Calculated properties

Within r²SCAN, YPtAsO6 in P-31c is found to have a bulk modulus of 178 GPa.
Within r²SCAN+rVV10, Bi2O2(SO3) in P1, triclinic is found to have a bulk modulus of 56 GPa.
Within r²SCAN, Co19Ir5 in P-3m1, trigonal is found to have a bulk modulus of 226 GPa.
Within r²SCAN+rVV10, CdZn3S4 in Pmn2_1, orthorhombic is found to have a bulk modulus of 76 GPa.
Within r²SCAN, Ti6PdAu in P4/mmm, tetragonal is found to have a bulk modulus of 135 GPa.
Within r²SCAN, CaLu2O4 in Cmcm is found to have a bulk modulus of 143 GPa.
Within r²SCAN, tri-α-PbO2-type zinc tantalate is found to have a bulk modulus of 165 GPa.
Within r²SCAN, BaCo2Al9 in P6/mmm is found to have a bulk modulus of 90 GPa.
Within r²SCAN+rVV10, CrC7O5NHF2 in P-1, triclinic is found to have a bulk modulus of 13 GPa.
HfAl8C7 in R-3m, rhombohedral was studied in r²SCAN, where its bulk modulus equals 181 GPa.
Ba3Nb2O6N in I4/mmm, tetragonal was studied in r²SCAN, where its bulk modulus equals 143 GPa.
Ta2V4O15 in P4/n, tetragonal was studied in r²SCAN, where its bulk modulus equals 44 GPa.
Within r²SCAN, MgNiIn in F-43m is found to have a bulk modulus of 76 GPa.
Zn7Si3O12Te in P-43n was studied in r²SCAN, where its bulk modulus equals 113 GPa.
Within r²SCAN+rVV10, Rb4Sr2ZrNbO7N in P1, triclinic is found to have a bulk modulus of 41 GPa.
BeB12H12 in R-3, rhombohedral was studied in r²SCAN, where its bulk modulus equals 14 GPa.
CrMn4Si2 in Ibam was studied in r²SCAN, where its bulk modulus equals 87 GPa.
As measured, CdIn2S4 (Fd-3m) has a bulk modulus of 78 GPa (powder, high-pressure X-ray diffraction). Within r²SCAN+rVV10, spinel cadmium indium sulfide is found to have a bulk modulus of 77 GPa.
Rb3YIrO6 in R-3c was studied in r²SCAN, where its bulk modulus equals 52 GPa.
Within r²SCAN, PdPt5 in P4/mmm, tetragonal is found to have a bulk modulus of 248 GPa.
As measured, ZrSiSe (P4/nmm) has a bulk modulus of 80 GPa (tetragonal P4/nmm, 298 K, Birch-Murnaghan fit, B0' = 16, high-pressure synchrotron XRD). Within r²SCAN+rVV10, zirconium silicon selenide (ZrSiSe) in P4/nmm, tetragonal is found to have a bulk modulus of 107 GPa.
Within r²SCAN, CsAg2I3 in Pnma, orthorhombic is found to have a bulk modulus of 10 GPa.
Fe4Ga2B in I4/mcm, tetragonal was studied in r²SCAN, where its bulk modulus equals 113 GPa.
Within r²SCAN+rVV10, CsAgZrS3 in P2_1/m, monoclinic is found to have a bulk modulus of 37 GPa.
Within r²SCAN+rVV10, CaLa3N in Pm-3m, cubic is found to have a bulk modulus of 49 GPa.
Within r²SCAN, Ca7PbO8 in Fm-3m, cubic is found to have a bulk modulus of 114 GPa.
Experiment gives WO3 (P21/c) a bulk modulus of 27 GPa. Within r²SCAN, tungsten(VI) oxide (WO3) in Fd-3m, cubic is found to have a bulk modulus of 137 GPa.
Sc2Hf5TiN8 in P4/mmm, tetragonal was studied in LDA, where its bulk modulus equals 284 GPa.
Within r²SCAN, NaTaW3S8 in P63/mmc is found to have a bulk modulus of 45 GPa.
Within r²SCAN, Sc2TiN3 in P4/nmm, tetragonal is found to have a bulk modulus of 234 GPa.
LiNb2CO2 in P-3m1 was studied in r²SCAN, where its bulk modulus equals 165 GPa.
Within r²SCAN+rVV10, Na2Sr3NdCuZn4Si5 in P6_3mc, hexagonal is found to have a bulk modulus of 50 GPa.